Simulation summary

InGa2AlO6 (Cm) / DFT-PBEsol / energy of formation: -2.09 eV per atom
VHfCN (P4/mmm) / DFT-PBE / density: 9.859 g/cm³ / mean distance to the nearest neighbour: 2.159 Å / lattice constant a: 3.157 Å / lattice constant c: 4.318 Å / mean distance from the V site to its 6 nearest neighbours: 2.208 Å
SnO (Cmce) / rev-vdW-DF2 / volume: 18.0 Å³ per atom [experimental value: SnO (P4/nmm): volume 18.13 Å³/atom (296 K, diffraction)]
alpha-Zr (P63/mmc) / DFT-PBE / resistivity times mean free path, ρλ (in the basal plane): 16.06 10⁻¹⁶ Ω m² / resistivity times mean free path, ρλ (along c): 10.83 10⁻¹⁶ Ω m²
GeCrTe3, sheet / HSEsol / net moment: 0.60 μB per atom
MgCdZnO3 (P2_1), biaxially strained by +1.5% in the (001) plane / DFT-r2SCAN / calculated band gap: 1.50 eV
CsY2CuS4 (Cmcm) / r²SCAN+rVV10 / calculated band gap: 1.21 eV
zincblende aluminium phosphide, biaxially strained by +0.8% in the (111) plane / DFT-PBEsol / hole mass (harmonic mean over directions): 0.341 m_e / energy relative to the unstrained cell: 1.504 meV/atom / mean in-plane stress, positive in tension: 1.457 GPa